ReV<sub>3</sub>S<sub>6</sub>Se<sub>2</sub> [P3m1, no. 156], on the lattice of Mo3ReS6Se2 by PBE+D3(BJ) → net spin moment 0.2 μB per atom
CdAg<sub>4</sub>Cr<sub>3</sub>O<sub>8</sub> [R-3m, no. 166] by PBE+U → net spin moment 0.5 μB per atom
VNbO<sub>4</sub> [Pmn2<sub>1</sub>, no. 31], +1.5% uniaxial strain along [010] by r2SCAN+rVV10 → net spin moment 0.3 μB per atom
Pd<sub>4</sub>CoSr<sub>4</sub>P<sub>5</sub> [Cmcm, no. 63] by PBE → net spin moment 0.0 μB per atom
rhombohedral Au₅MnY₃ [R3̄, #148] by PBE → net spin moment 0.4 μB per atom
VF<sub>3</sub> [R-3c, no. 167] by LAK → net spin moment 0.5 μB per atom
RhSr<sub>2</sub>O<sub>4</sub> [I4/mmm, no. 139], at 15 GPa by PBE → net spin moment 0.0 μB per atom
Li5Mn3Si2O10 [P1] by r2SCAN → net spin moment 0.2 μB per atom
TaErO<sub>4</sub> [I-4m2, no. 119] by PBEsol → net spin moment 0.5 μB per atom
Al<sub>3</sub>Co<sub>2</sub>Sm [P6/mmm, no. 191], +1.5% biaxial strain in the (0001) plane, other dimensions held by r2SCAN → net spin moment 1.2 μB per atom
FeCuP [P-62m, no. 189] by PBEsol → net spin moment 0.6 μB per atom
hcp Co [P63/mmc], +2.4% biaxial strain in the (0001) plane by r2SCAN → net spin moment 1.7 μB per atom [expt.: unstrained Co (P63/mmc): saturation moment per atom 1.72 μB (single crystal, Magnetization curves down to 2.4 K)]